Calculated properties

formula & space group & system & functional & remark & result & measured \\
\hline
WAg & #129 & - & HSE06 & - & formation energy 0.53 eV per atom & - \\
RbPtO6I & P312 & on the lattice of KPtO6I & r²SCAN & - & mean distance to the nearest neighbour 2.009 Å; mean distance from the Rb site to its 6 nearest neighbours 2.733 Å & - \\
RuNiCu & #99 & in the CoNiCu lattice & vdW-DF-cx & - & density of states within about 0.2 eV of the Fermi level 1.082 states/eV per atom & - \\
NaAlI4 & I-4 & on the lattice of CuAlI4 & GGA-PBEsol & - & static dielectric constant 5.5 & - \\
SrInN & #129 & - & MACE-MPA-0 (machine-learned potential) & - & bulk modulus 51 GPa & - \\
MgCdSSe & Pmm2 & - & r²SCAN & - & computed smallest direct gap 2.161 eV & - \\
Zr6PtSi2 & #189 & - & PET-MAD-S 1.6 (machine-learned potential) & - & volume 20.2 Å³ per atom & - \\
CdSnSSe & #187 & in the CdPbSSe lattice & r²SCAN & - & computed band gap 0.28 eV & - \\
Ca2PtAuP2 & #187 & +1.5% (001) biaxial strain & HSE06 & without LO-TO splitting & highest zone-center phonon frequency 304 cm⁻¹ & - \\
GeSi5 & #44 & - & GGA-PBEsol & - & volume 20.4 Å³ per atom & - \\
Y2Ag2TeSSe2 & Cm & - & MACE-MPA-0 (machine-learned potential) & - & shear modulus (Hill average) 24.51 GPa; Young's modulus (Hill average) 63.00 GPa; highest zone-centre vibration of the computed cell 223.9 cm⁻¹; energy of mixing from YAgSSe and YAgTeSe in the Cmm2 structure 3.804 meV/atom; Poisson's ratio (Hill average) 0.285; longitudinal speed of sound in a polycrystal 3.752 km/s & - \\
CSi3 & Pmn21 & - & mTASK & - & density of states within about 0.2 eV of the Fermi level 0.068 states/eV per atom & - \\
YZrSnC & #164 & - & GGA-PBEsol & - & density of states within about 0.2 eV of the Fermi level 0.394 states/eV per atom; shear modulus (Hill average) 67.34 GPa; Young's modulus (Hill average) 167.1 GPa; elastic constant C11 197.7 GPa; elastic constant C12 63.62 GPa; elastic constant C13 60.67 GPa & - \\
Zn3Au4Sn & Im-3m & - & GGA-PBEsol & - & lowest optical phonon at the zone centre (negative if imaginary) -39.97 cm⁻¹ & - \\
MgLu2HfO6 & R-3 & - & LDA & - & formation energy -3.61 eV per atom & - \\
ThOHF & #166 & - & rVV10 & without LO-TO splitting & highest zone-center phonon frequency 1382 cm⁻¹ & - \\
YAlCO & #186 & - & vdW-DF2 & - & formation energy -1.96 eV per atom & - \\
Mg2SiGeSb4 & I-4 & - & HSE06 & - & highest zone-centre vibration of the computed cell 340.8 cm⁻¹; energy of mixing from MgGeSb2 and MgSiSb2 in the I-42d structure -0.275 meV/atom & - \\
Ca2AlBiO6 & R3 & - & MACE-MPA-0 (machine-learned potential) & - & shear modulus (Hill average) 53.28 GPa; Young's modulus (Hill average) 138.5 GPa; elastic constant C11 223.9 GPa; elastic constant C12 108.0 GPa; elastic constant C13 62.39 GPa; elastic constant C33 157.2 GPa & - \\
rock salt TiC & - & uniaxially strained by +1% along [111] & MEAM (force field) & without LO-TO splitting & highest zone-center phonon frequency 698 cm⁻¹ & - \\
GeS & P21/m & - & vdW-DF3-opt2 & - & volume 23.9 Å³ per atom & GeS (Pnma): volume = 20.48 Å³/atom (diffraction) \\
CsLiMnTe2 & #119 & -1.6% (001) biaxial strain & HSEsol & not the ground state & lowest optical phonon at the zone centre (negative if imaginary) 53.07 cm⁻¹ & - \\
Sr2AuGa3 & P-6m2 & - & r²SCAN & - & resistivity times mean free path, ρλ (along c) 14.54 10⁻¹⁶ Ω m² & - \\
Mg2Sn2GeO8 & C2 & - & r²SCAN+D3(BJ)-ATM & doubtful & hole mass (harmonic mean over directions) 2.622 m_e & - \\